First-principles data

At the PET-OMat-S+D3(BJ) (machine-learned potential) level, CdGePSb (I212121) shows a volume of 26.5 Å³ per atom.
According to DFT-r2SCAN, Na2O (P42/mnm) has a volume of 16.4 Å³ per atom. Measurements on Na2O (Fm-3m) find a volume of 14.25 Å³/atom (diffraction).